Ir1 Nb1 P1 (P-62m) by r2SCAN meta-GGA → shear modulus 103 GPa, Young's modulus 271 GPa, Poisson ratio 0.32, density 12.1 g/cm³, hydrostatic bulk modulus 251 GPa, universal anisotropy index 0.13
B1 Ba1 S3 (P1) by r²SCAN+rVV10 shifted to the HSE06 gap → onset of direct absorption at 1 per μm 3.50 eV, calculated onset above band gap 0.22 eV, onset of direct absorption at 10 per μm 3.82 eV, direct absorption at 589 nm 0.00 per μm, efficiency of an ideal solar cell 0.5 μm thick by direct absorption 1.2 %
Al4 Cu1 Ni3 Y2 (P-4m2) by r2SCAN meta-GGA → mean Bader charge (Y) 1.72 e, mean Bader charge (Ni) -2.36 e, mean Bader charge (Cu) -1.49 e, mean Bader charge (Al) 1.28 e
B1 Co1 La1 Rh2 (P4/mmm) by r2SCAN meta-GGA → magnetisation 0.14 T, spin polarisation at Fermi level -71 %
YIr4Ge6 (I-42m) by r2SCAN meta-GGA → calculated band gap with spin-orbit coupling 0.00 eV
As1 Cr5 Rh6 (Immm) by r2SCAN meta-GGA → resistivity times mean free path along worst axis 50.7 ×10⁻¹⁶ Ω m²
As3 Bi1 La4 (Pmmm) by r²SCAN+rVV10 → electrons per atom (filled shells, La 5d) 1.9, electrons per atom (filled shells, La 4f) 0.2, band centre from the Fermi level (filled shells, La 4f) -1.19 eV, electrons per atom (filled shells, Bi 6s) 1.5, band centre from the Fermi level (filled shells, Bi 6s) -10.05 eV, electrons per atom (filled shells, Bi 6p) 3.7
Cr1 Ga1 Mn1 Pt1 (F-43m) by r2SCAN meta-GGA → site moments (Cr) -3.15 μB, site moments (Mn) 3.93 μB, site moments (Pt) 0.18 μB, site moments (Ga) 0.06 μB
monoclinic double perovskite Sr2NiTeO6 by GW (G₀W₀@r²SCAN) → calculated least direct gap 3.61 eV, calculated band gap with spin-orbit coupling 3.58 eV, quasiparticle weight at valence top 0.70, quasiparticle weight at conduction bottom 0.81 [experimental value: band gap 3.71 eV (powder, 298 K, diffuse reflectance), band gap 3.97 eV (powder, diffuse reflectance)]
BaMnMo2O8 (R-3) by r²SCAN+U → formation energy -2.29 eV per atom
Co4 Ga1 La1 (P-6m2) by r2SCAN meta-GGA → electrons per atom (filled shells, Ga 4s) 1.3, band centre from the Fermi level (filled shells, Ga 4s) -7.07 eV, electrons per atom (filled shells, Ga 4p) 2.6, band centre from the Fermi level (filled shells, Ga 4p) -3.25 eV
Al1 Ga5 La6 (Immm) by r2SCAN meta-GGA → plasma frequency 3.34 eV, rms Fermi velocity 5.43 ×10⁵ m/s, resistivity times mean free path 27.9 ×10⁻¹⁶ Ω m², lowest plasma frequency 3.20 eV, highest plasma frequency 3.42 eV, resistivity times mean free path along best axis 27.4 ×10⁻¹⁶ Ω m²
La4Al6O15 (C2/c) by r2SCAN meta-GGA → formation energy -3.44 eV per atom
C1 Te5 Y5 (C2/m) by r²SCAN+rVV10 → unscreened plasma energy of free electrons 2.43 eV, least unscreened plasma energy over polarisations 2.07 eV, lowest plasmon 0.96 eV, width of clear window above plasmon 0.65 eV, sunlight absorbed by an opaque piece 70 %, daylight through a 10 nm film 49 %
As4 Co2 Pd2 Ti3 (Pm) by r2SCAN meta-GGA → nearest neighbours (Co–As) 2.28 Å, nearest neighbours (Pd–As) 2.43 Å, nearest neighbours (Ti–As) 2.52 Å
Cr2O2BrF (Pmm2) by r²SCAN+U+rVV10 → electron mass within layers 1.5 m_e, electron density of states mass 2.5 m_e, effective density of conduction states at 300 K 1e+20 per cm³, distance to the next conduction band of its spin 0.08 eV, distance to the conduction bottom of the other spin 0.87 eV, hole mass 1.4 m_e